{"compound": "In2Ga2NAs3", "space_group": "Pmm2", "method": "PET-OMat-S (machine-learned potential)", "volume [Å³/atom]": 22.8}
{"compound": "In2S3 (indium sulfide)", "space_group": "Cmc2_1, orthorhombic", "method": "PET-OMat-S+D3(BJ) (machine-learned potential)", "volume [Å³/atom]": 23.7, "observed": "In2S3 (R-3c): volume 21.83 Å³/atom (diffraction)"}
{"compound": "SnPtGe", "space_group": "F-43m", "system": "(110) surface, 6.6 Å film", "method": "r2SCAN+SOC", "surface energy [J/m2]": 0.75}
{"compound": "KOsOCl4", "space_group": "C2/m, monoclinic", "system": "ultrathin sheet, 1 ML", "method": "vdW-DF2", "remark": "doubtful", "magnetic moment [μB/atom]": 0.00}